1. monoclinic Bi₂Te₂Se (space group P2₁/m, monoclinic), (010) slab, 8.7 Å thick film: HSE (remark: doubtful: the cells may differ in a second way, such as a distortion that only some of them made, so their differences needn't come from the stated change) computed band gap 1.1 eV [experiment: bulk Bi2Te2Se (R-3m): band gap = 0.3 eV]
2. orthorhombic Cu₂ZnSiSe₂Te₂ (space group Fmm2, orthorhombic), neutral Se vacancy, 32 atoms per supercell: r²SCAN computed energy gap between occupied and unoccupied states 0.000 eV
3. Sr2Cu4GeP3 (space group P-4m2), As substituting for P (4-fold site), 1 in 12: r2SCAN+D3(BJ)-ATM density of states N(E) averaged over approximately EF ± 0.4 eV 0.287 states/eV per atom
4. MgHg2Te3 (space group P3m1), neutral Mg vacancy (site 1 of 2), 48-atom cell: HLE16 (remark: doubtful: the moment doesn't fit the electron count, so bands are partly filled on this k-mesh) net spin magnetization integrated over the cell 1.512 Bohr magnetons, maximum atom-resolved spin moment 0.163 Bohr magnetons
5. orthorhombic W₂NiCuAl₄ (space group Pmmm, orthorhombic): HISS+SOC computed band gap 0.0 eV
6. CoI2O6 (space group P21), (100) surface, 10.8 Å film: HSE computed band gap 3.8 eV [experiment: bulk CoI2O6 (P21): band gap = 3.7 eV (powder, optical absorption edge)]
7. orthorhombic CsPb₂Cl₅ (space group Immm, orthorhombic), (100) slab, 10.8 Å thick film: HSE CBM depth below vacuum 2.6 eV
8. tetragonal TiTaMo₂ (space group P4mm, tetragonal), neutral H interstitial defect, 32-atom simulation cell, with respect to the elemental phases: HSE (remark: doubtful: it includes the strain energy of another functional's geometry) formation enthalpy -0.7 eV